Simulation summary

When Pt substituting for Ni in Ti5Ni4P4 in P-1 (1 in 8) is calculated with GGA-PBEsol (remark: doubtful: it relaxed to a cell whose proportions differ from the given one's by over 8%), the ΔE_sub is 0.37 eV.

When the (110) surface of chalcopyrite AgGaS2 in I-42d (4.0 Å film) is calculated with HSE06@PBE, the theoretical energy band gap is 3.64 eV. Experiment gives bulk AgGaS2 (I-42d) a band gap of 2.7 eV (77 K, photoluminescence excitation).

When the (0 1 0) surface of SrRhZn in Pnma (9.0 Å film) is calculated with r2SCAN+D3(BJ)-ATM, the E_surf is 0.98 J/m2.

We ran v2-sregTM on Li3SmBi2 in P-3m1 and found that its electronic DOS in a window of about ±0.2 eV centered on the Fermi energy is 1.256 states/eV per atom, its spin polarisation in the vicinity of the Fermi level is 83.07 % and its largest on-site spin moment is 5.297 μB.

We ran TM on the (0 1 0) surface of Cr2Ag2SbS6 in C2/m (10.7 Å film) (remark: doubtful: it includes the strain energy of another functional's geometry) and found that its E_surf is 0.62 J/m2.

We ran r2SCAN+SOC on Bi substituting for Si in monoclinic Cu2SiS3 in Cc (1 in 6) (remark: doubtful: it includes the strain energy of another functional's geometry) and found that its ΔE_sub is 2.22 eV.

We ran r²SCAN on Hf3Pd2In3 in P-62m and found that its cell volume per atom is 19.9 Å³/atom.

When a sheet of Ca2HgI4 in R-3m (2 layers) is calculated with LDA, the ionization potential (IP) is 6.37 eV.

When a neutral gallium self-interstitial (Ga(i)) in Ca2Ir4Ga3Sn in P-4m2 (30-atom cell) is calculated with r²SCAN, the electronic DOS in a window of about ±0.4 eV centered on the Fermi energy is 0.374 states/eV per atom.

When a copper substitutional on iron (CuFe) in FeCo5 in P-62m (1 in 6) is calculated with r²SCAN, the electronic DOS in a window of about ±0.4 eV centered on the Fermi energy is 0.871 states/eV per atom, the spin polarisation in the vicinity of the Fermi level is -68.17 %, the total spin magnetic moment of the cell is 64.68 μB and the largest on-site spin moment is 2.874 μB.

We ran DD-RSH-CAM on W substituting for Ta in Ba2BiTaO6 in R-3 (1 in 4) and found that its theoretical gap between the highest occupied and lowest unoccupied levels is 2.158 eV, its total spin magnetic moment of the cell is 1 μB and its largest on-site spin moment is 0.770 μB.

We ran r2SCAN+D3(BJ) on a neutral platinum-site vacancy (VPt) (site 3 of 4) in Pt4S4Se3Te in Pm (24-atom cell) and found that its electronic DOS in a window of about ±0.4 eV centered on the Fermi energy is 0.211 states/eV per atom.

We ran GGA-PBEsol on a neutral Se vacancy in a sheet of VSe2H (48-atom cell) and found that its CBM depth below vacuum is 4.61 eV.

When Hf2VIn in P4/mmm is calculated with HISS, the electronic DOS in a window of about ±0.4 eV centered on the Fermi energy is 0.704 states/eV per atom.

We ran HSE on the (1 0 0) surface of strontium dioxide in Immm (10.5 Å film) and found that its ionization potential (IP) is 4.13 eV.

We ran HSE on the (1 0 0) surface of Al5AsSb4 in Imm2 (8.6 Å film) and found that its E_surf is 0.63 J/m2.

When Ru2IrRhCo5Pt in Cm is calculated with GGA-PBEsol, the ρ is 13.35 g/cm3, the nearest-neighbor distance averaged over all atoms is 2.546 Å, the unit-cell parameter a is 8.421 Å, the unit cell dimension b is 2.611 Å, the lattice parameter c is 11.38 Å and the lattice parameter β (conventional cell) is 101.1 deg.

When a phosphorus substitutional on selenium (PSe) (next to 3 Cr and 1 In) in InCr4CoSe8 in I-4m2 (1 in 16) is calculated with PBEsol+DMFT, the largest lasting magnetic moment of any d shell in the paramagnetic regime is 3.177 μB and the largest unscreened (instantaneous) d-shell local moment is 3.404 μB.

When La2Cu2AsP in C2/m is calculated with GGA-PBEsol, the ΔHf is -1.00 eV/atom.

When the (1 1 0) surface of HfZrRuRh in F-43m (4.6 Å film) is calculated with GGA-PBEsol, the work function φ is 4.05 eV.

When a neutral Ge-on-Al antisite in BaAlGe in P-6m2 (24-atom cell) is calculated with r²SCAN, the electronic DOS in a window of about ±0.4 eV centered on the Fermi energy is 0.456 states/eV per atom.

When the (1 1 0) surface of Mg2NbIr in F-43m (9.0 Å film) is calculated with HSE, the work function φ is 4.11 eV.

When the (0 1 0) surface of Ti3C2O in C2/m (4.5 Å film) is calculated with BEEF-vdW, the electronic DOS in a window of about ±0.2 eV centered on the Fermi energy is 0.344 states/eV per atom.

We ran SevenNet-l3i5 (machine-learned potential) on the (1 0 1) surface of VCr4Al in P4/mmm (10.9 Å film) and found that its E_surf is 3.05 J/m2.

When cubic cadmium(II) selenide in F-43m is calculated with WC, the effective mass of electrons is 0.04 m₀. Experimentally, CdSe (F-43m) has an electron mass of 0.119 m_e (film, doped, 10.5 nm, 4.2 K, cyclotron resonance).

We ran HSE on neutral antisite selenium on the thallium sublattice (SeTl) in TlCuSe in P4/nmm (24-atom cell) and found that its theoretical largest Eg near the Fermi energy is 0.866 eV and its theoretical gap between the highest occupied and lowest unoccupied levels is 0.000 eV. In experiments on TlCuSe (P4/nmm), the band gap is 0.56 eV (polycrystal, doped, Arrhenius fit of Hall carrier density).

When the (11-20) surface of HgZn3Se4 in P3m1 (8.1 Å film) is calculated with PET-OMAD-S (machine-learned potential), the E_surf is 0.25 J/m2.

When Mg substituting for Al in NbRu2Al in Fm-3m (1 in 8) is calculated with r²SCAN, the electronic DOS in a window of about ±0.4 eV centered on the Fermi energy is 0.245 states/eV per atom.

When TiNi8 in I4/mmm is calculated with GGA-PBEsol, the S-wave velocity of the polycrystalline material is 3.330 km s⁻¹ and the θD from the mean sound velocity is 502.2 K.

We ran HISS on Ba3Zn4Ge2 in C2/m and found that its electronic DOS in a window of about ±0.2 eV centered on the Fermi energy is 0.457 states/eV per atom.

When the (0 0 1) surface of IrInO4 in P2_1/c (10.5 Å film) is calculated with GGA-PBEsol, the electronic DOS in a window of about ±0.2 eV centered on the Fermi energy is 0.452 states/eV per atom.

We ran r2SCAN+D3(BJ) on As substituting for Sn (8-fold site) in Sr5Sn3 in Fmmm (1 in 12) and found that its ΔE_sub is -0.73 eV.